{"formula": "CsAlTiO₄", "sg": "F4̄3m", "xc": "HSE06 hybrid DFT", "computed least direct gap [eV]": 6.05, "density [g/cm³]": 3.28, "energy above competing phases [meV/atom]": -45}
{"formula": "CaCd₂As₂", "sg": "P3̄m1", "xc": "HSEsol", "computed least direct gap [eV]": 0.97, "density [g/cm³]": 5.86, "energy above competing phases [meV/atom]": -96, "experiment": "density 5.74 g/cm³ (CaAl2Si2 type, X-ray density, X-ray diffraction)"}
{"formula": "Li₂Pt(OH)₆", "sg": "R3", "xc": "r2SCAN+rVV10", "computed least direct gap [eV]": 3.38}
{"formula": "NaNbS₂", "sg": "P6̄m2", "xc": "HSEsol", "computed least direct gap [eV]": 1.89, "density [g/cm³]": 4.31}
{"formula": "L21 Ru₂TiSn", "xc": "HSE06 hybrid DFT", "computed least direct gap [eV]": 0.72}
{"formula": "PtSnI8", "sg": "C2", "xc": "HSE06 hybrid DFT", "computed least direct gap [eV]": 1.10}
{"formula": "Ra₂SbSe", "sg": "C2/m", "xc": "HSE06 hybrid DFT", "computed least direct gap [eV]": 0.64}
{"formula": "HfCl₂", "sg": "Pnma", "xc": "HSE06 hybrid DFT", "computed least direct gap [eV]": 1.32}
{"formula": "ScAlSe₃", "sg": "R3c", "xc": "HSE06 hybrid DFT", "computed least direct gap [eV]": 2.38}
{"formula": "Sb₆O₁₃", "sg": "C2", "xc": "r2SCAN+D3", "computed least direct gap [eV]": 2.50}
{"formula": "CoO(OH)", "sg": "Pna2₁", "xc": "r2SCAN+rVV10", "computed least direct gap [eV]": 1.48}
{"formula": "ZnCoS₂", "sg": "P3m1", "xc": "r2SCAN+rVV10", "computed least direct gap [eV]": 1.21}
{"formula": "BiGaO₃", "sg": "Cm", "xc": "HSE06 hybrid DFT", "computed least direct gap [eV]": 3.92}
{"formula": "K₂LiLuF₆", "sg": "Fm3̄m", "xc": "r2SCAN0", "computed least direct gap [eV]": 10.27, "density [g/cm³]": 4.38, "energy above competing phases [meV/atom]": 44}
{"formula": "NaMn₄HTe₄", "sg": "I4̄", "xc": "r2SCAN meta-GGA", "computed least direct gap [eV]": 1.16}
{"formula": "RbLiBeF₄", "sg": "Pna2₁", "xc": "r2SCAN meta-GGA", "computed least direct gap [eV]": 7.78}
{"formula": "LiVSi₂O₆ pyroxene", "xc": "r2SCANh", "computed least direct gap [eV]": 2.61, "density [g/cm³]": 3.39}
{"formula": "CoCrF₆", "sg": "I4/m", "xc": "r2SCAN+U", "computed least direct gap [eV]": 1.20}
{"formula": "CsPbI₃", "sg": "R3̄", "xc": "HSE06 hybrid DFT", "computed least direct gap [eV]": 3.96}
{"formula": "PtBr₂", "sg": "I4₁/a", "xc": "HSE06 hybrid DFT", "computed least direct gap [eV]": 2.58}
{"formula": "ordered AgTe₀.₅SeS₀.₅", "sg": "Cc", "xc": "HSEsol", "computed least direct gap [eV]": 1.96, "computed band gap with spin-orbit coupling [eV]": 1.72, "density [g/cm³]": 5.97, "energy above competing phases [meV/atom]": 9}
{"formula": "BaLu₂ThO₆", "sg": "Pmc2₁", "xc": "HSE06 hybrid DFT", "computed least direct gap [eV]": 5.99, "density [g/cm³]": 9.03}
{"formula": "Sr₃Ge₄O₅Se₆", "sg": "Cm", "xc": "HSE06 hybrid DFT", "computed least direct gap [eV]": 3.40}
{"formula": "NbI₅", "sg": "I4", "xc": "r2SCAN+rVV10", "computed least direct gap [eV]": 1.17}
{"formula": "La3LuZn3Ta2O14", "sg": "P321", "xc": "HSE06 hybrid DFT", "computed least direct gap [eV]": 5.10, "computed band gap with spin-orbit coupling [eV]": 5.04, "density [g/cm³]": 6.75, "energy above competing phases [meV/atom]": 183}
{"formula": "WSb₂O₆", "sg": "P1̄", "xc": "r2SCANh", "computed least direct gap [eV]": 2.49, "computed band gap with spin-orbit coupling [eV]": 2.47, "density [g/cm³]": 6.81, "energy above competing phases [meV/atom]": -18, "experiment": "WSb2O6 (tungstibite, P21212): density 6.9 g/cm³ (single crystal); WSb2O6 (P-1): band gap 2.38 eV (nanostructure, UV-vis absorption edge of a suspension)"}
{"formula": "Hg₂GeO₄", "sg": "Fddd", "xc": "HSE06 hybrid DFT", "computed least direct gap [eV]": 2.46}
{"formula": "rhombohedral Pb₃(PO₄)₂", "xc": "r2SCAN+rVV10", "computed least direct gap [eV]": 4.00}
{"formula": "Be₃GaAsTe₃", "sg": "R3m", "xc": "HSE06 hybrid DFT", "computed least direct gap [eV]": 2.09}
{"formula": "CsCuO", "sg": "Cmcm", "xc": "HSE06 hybrid DFT", "computed least direct gap [eV]": 2.26}
{"formula": "Ho(OH)₂Cl", "sg": "P2₁/m", "xc": "HSE06 hybrid DFT", "remark": "4f levels left out", "computed least direct gap [eV]": 6.21}
{"formula": "ordered ZrSe₂.₅S₀.₅", "sg": "Pm", "xc": "HSE06 hybrid DFT", "computed least direct gap [eV]": 1.26}